DFT results

RbAuTe (rubidium gold telluride) [Pmma, No. 51] was studied in r²SCANh, where its computed E_g equals 1.71 eV.
Within HSE06, CuPt2Se4 (copper platinum selenide) [P2/m, No. 10] is found to have a computed E_g of 0.44 eV.
Within HSE06, Ba2Sr2As2O [I4/mmm, No. 139] is found to have a computed E_g of 1.19 eV.
Mg3ZnO4 (magnesium zinc oxide) [Cm, No. 8] was studied in DD-r²SCANH with spin-orbit coupling, where its computed E_g equals 6.07 eV.
Within HSE06, Tl2CdCl8 (thallium cadmium chloride) [C2/m, No. 12] is found to have a computed E_g of 3.04 eV.
C2ONSF [Pca21, No. 29] was studied in HSE06, where its computed E_g equals 4.70 eV.
Within HSE06, Sr11SnV24O72 [Pm] is found to have a computed E_g of 2.81 eV.
Experiment gives CuSbS2 (Pnma) a band gap of 1.5 eV (approximate). Within r²SCAN+rVV10, chalcostibite copper antimony disulphide is found to have a computed E_g of 0.97 eV.
Within B3LYP, Pb7InZr8O24 (lead indium zirconium oxide) [P1, No. 1] is found to have a computed E_g of 1.69 eV.
Within r²SCAN, PuHgBi2 [P4/mmm] is found to have a computed E_g of 0.00 eV.
CaCd7O8 (calcium cadmium oxide) [P-6m2, No. 187] was studied in HSE06, where its computed E_g equals 1.34 eV.
Within evGW0, MgCd2Se3 (magnesium cadmium selenide) [Imm2, No. 44] is found to have a computed E_g of 2.73 eV.
Within HSE06, Mn2VO5 (manganese vanadium oxide) [Pnma, No. 62] is found to have a computed E_g of 1.60 eV.
Ba4TiN4 [P-1] was studied in HSE06, where its computed E_g equals 1.66 eV.
KBaVO4 (potassium barium vanadium oxide) [Pnma, No. 62] was studied in DD-r²SCANH with spin-orbit coupling, where its computed E_g equals 7.27 eV.
In the lab, SbSiTe3 (R-3) shows a band gap of 0.6 eV (powder, optical absorption edge). SbSiTe3 [P-31m, No. 162] was studied in HSE06, where its computed E_g equals 1.13 eV.
Within r²SCAN, LuBi15Nb16O64 (lutetium bismuth niobium oxide) [P1, No. 1] is found to have a computed E_g of 3.04 eV.
Within G0W0 with spin-orbit coupling, TlAg7Al8S16 (thallium silver aluminum sulfide) [I-4, No. 82] is found to have a computed E_g of 2.25 eV.
Ba24Nb15O60(SeO4) [R3m] was studied in HSE06, where its computed E_g equals 2.37 eV.
Within r²SCAN+rVV10, Cu2HgO4 (copper mercury oxide) [I41/a, No. 88] is found to have a computed E_g of 0.44 eV.
Within r²SCANh, Y17Bi6ScO36 [P1] is found to have a computed E_g of 3.75 eV.
Experiment gives Bi2O2(TeO3) (Aem2) a band gap of 3.21 eV. Within G0W0 with spin-orbit coupling, Bi2O2(TeO3) [Aem2, No. 39] is found to have a computed E_g of 3.74 eV.
K2Zn3O4 (potassium zinc oxide) [C2/c, No. 15] was studied in HSE06, where its computed E_g equals 3.12 eV.
Y4TeSe3 [P63/mmc, No. 194] was studied in r²SCAN+rVV10, where its computed E_g equals 0.00 eV.